Calculated properties

PbTiO3 (PTO) [C2/m], (0 1 0)-oriented surface, 5.7 Å thick layer by PBEsol => ionisation energy 5.19 eV [expt.: PbTiO3 (P4mm): ionisation energy = 6.9 eV (valence band maximum relative to vacuum)]
Ge2Bi2S5 [P-3m1], freestanding sheet, 1-layer by TPSS (remark: doubtful: it includes the strain energy of another functional's geometry) => formation energy from the elements -0.32 eV atom⁻¹
Rh2MgCa2(1 0 0) [P4/mbm], 13.9 Å thick layer by r2SCAN => workfunction 2.94 eV
Zn2Ag2TeO6 [C2/m] by r²SCAN+SOC => theoretical largest Eg near the Fermi energy 1.099 eV, theoretical gap between the highest occupied and lowest unoccupied levels 1.099 eV
Cs2PdHgCl6 [I4/mmm], (100) surface, 14.8 Å film by optB88-vdW => ionisation energy 6.04 eV
Ti5Rh3 [P4/mmm], Ta substituting for Ti (site 1 of 3), 1 in 20 by PBEsol => mean density of states in a window of roughly ±0.4 eV centred on EF 0.876 states/eV per atom
SnCaK2O4 [P2/m], neutral point defect V(K) (site 1 of 2), 32 atoms per supercell, pure elements as reference by PET-OMat-S+D3(BJ) (machine-learned potential) => ΔEf 2.91 eV
Cd4HgS4Te [Imm2], (100) surface, 8.5 Å film by HISS => electron affinity (EA) 4.03 eV
GaIn5Y6 [Cmmm] by r²SCAN+D3(BJ)-ATM+SOC (remark: doubtful: it includes the strain energy of another functional's geometry) => formation energy from the elements -0.64 eV atom⁻¹
wurtzite indium bismuthide by r2SCAN => lattice parameter a 4.767 Å, c 7.844 Å, density 6.966 g cm⁻³, average nearest-neighbor distance 2.924 Å, closest atom–atom distance 2.924 Å
Ta4NbC4 [I4/m], S substituting for C, 1 in 16 by PBEsol => substitution energy 1.45 eV
Mn2TaTi3(1 1 0) [P4/mmm], 8.4 Å thick layer by HSE06 => mean density of states in a window of roughly ±0.2 eV centred on EF 0.697 states/eV per atom
ordered Hf0.25Zr0.75Zn2 [P3m1] by r²SCAN+D3(BJ) => mean density of states in a window of roughly ±0.4 eV centred on EF 0.904 states/eV per atom
In2Pt2Sr [P2_1/m], point defect La(Sr), 25% La-doped by r²SCAN+D3(BJ)-ATM => mean density of states in a window of roughly ±0.4 eV centred on EF 0.460 states/eV per atom
Cs2YbCl4 [I4/mmm], (100) surface, 5.3 Å film by PBEsol => ionisation energy 1.97 eV
Sc6SbS4 [P2_1/m], point defect Bi(Sb), 1 out of 4 by r²SCAN+SOC => mean density of states in a window of roughly ±0.4 eV centred on EF 0.583 states/eV per atom
Zn2CdRb2S4 [C2/m] by HSE06 => volume 24.8 A^3/atom
4Hb-tantalum(IV) sulfide, freestanding sheet, 1-layer by LDA => workfunction 5.32 eV [expt.: TaS2 (P-3m1): work function = 5.2 eV]
Zr2S3OI4 [P1] by SevenNet-l3i5+D3(BJ) (machine-learned potential) => K0 18 GPa
ordered PbSe0.6Te0.4(0 1 0) [Immm], 6.3 Å thick layer by r2SCAN => γ_surf 0.14 J m⁻²
La2YScO6 [R3], Sr substituting for La (site 2 of 2), 1 in 6 by MACE-MPA-0+D3(BJ) (machine-learned potential) => substitution energy 2.27 eV
AlGa2Pd4Sc(10-10) [R-3m], 6.3 Å thick layer by PET-OMat-S (machine-learned potential) => γ_surf 1.18 J m⁻²
Cs2NaCrF6 [Fm-3m], (110) surface, 9.2 Å film by r²SCAN+rVV10 => maximum local spin moment 2.550 μ_B
ordered Hf0.25Zr0.25Ti0.5S2 [C2/m], freestanding sheet, 1-layer by r²SCAN+D3(BJ) (remark: doubtful) => electron effective mass 0.54 m0